DFT results

Si₇Ge₃Sn₄ [Imm2], +0.5% uniaxial strain along [010] | DFT (PBEsol) | volume 24.4 Å^3/atom
rutile TiO₂ [P4₂/mnm], -3% biaxial strain in the (001) plane | DFT (PBEsol) | reciprocal of the direction-averaged inverse hole effective mass 1.745 mₑ | strain energy per atom 23.83 meV per atom | direction-averaged in-plane stress σ_ip (positive for tension) -12.17 GPa; vs experimental value: unstrained TiO2 (anatase, I41/amd): hole mass 0.8 m_e (298 K)
La₂WO₆ [I4̄2m] | DFT (PBEsol) | a 4.255 Å | unit cell dimension c 16.22 Å | density 6.306 g cm⁻³ | average nearest-neighbor distance 2.064 Å | minimum distance from W to its nearest neighbors 1.788 Å | maximum first-shell W–neighbour separation r_max 1.788 Å
AgAsSe₂ [R3̄m], at 2 GPa | DFT (r2SCAN) | volume 20.9 Å^3/atom; vs experimental value: AgAsSe2 (R-3m) at ambient pressure: volume 22.54 Å³/atom (diffraction)